DFT results

HSE06 gives a 2D sheet of HfTiS4 (+3% biaxial strain in its plane) a calculated band gap of 1.54 eV. WC predicts that LiCuZrS3 in Cmcm has a calculated band gap of 0.46 eV. PBE+D3(BJ) gives In2GaAsSb2 in P3m1 a calculated band gap of 0.00 eV. mBJ predicts that Cd2Zn3S3Se2 in R3m (-1.5% uniaxial strain along [0001]) has a calculated band gap of 2.80 eV. PBE gives AuCrS2 in R-3m a calculated band gap of 0.61 eV. LDA predicts that CaGaN in P4/nmm (+1.6% biaxial strain in the (001) plane, other dimensions held) has a calculated band gap of 0.00 eV. revPBE+D3 gives Zn6S3Te2Se in P31m a calculated band gap of 1.05 eV. r2SCAN gives V3Al2N in P4_132 (+3% biaxial strain in the (001) plane) a calculated band gap of 0.00 eV. rSCAN predicts that cinnabar mercury(II) telluride has a calculated band gap of 0.55 eV. Experiment gives HgTe (zincblende, F-43m) a band gap of 0.0 eV (298 K, zero-gap, direct). HSE06@PBE predicts that Hf3ZrO8 in Pmm2 (+1.6% biaxial strain in the (100) plane, other dimensions held) has a calculated band gap of 6.35 eV. HSE06 gives SiGe in P-6m2 (-2% uniaxial strain along [11-20]) a calculated band gap of 0.75 eV. In the lab, Si0.5Ge0.5 (alloy, amorphous) shows an optical gap of 1.45 eV (film, hydrogenated a-Si,Ge:H, about 50 at.% Ge, glow discharge, Tauc plot). HSE06@PBE gives calcium difluoride (CaF2) in Fm-3m (-1% biaxial strain in the (001) plane) a calculated band gap of 9.53 eV. Experiment gives unstrained CaF2 (Fm-3m) a band gap of 11.8 eV. r2SCAN0 gives Sc2InAlO6 in R3 (R3 order with 77% unlike pairs) a calculated band gap of 6.32 eV. PBEsol predicts that Au3SnSb in P2/m has a calculated band gap of 0.00 eV. HSE06@PBE gives KO3Br in R3m (-2% biaxial strain in the (0001) plane) a calculated band gap of 5.22 eV. r2SCAN gives plumbous oxide (PbO) in Cmc2_1 (on the lattice of SnO) a calculated band gap of 1.90 eV. Measurements on unstrained PbO (phase not stated) find a band gap of 2.8 eV.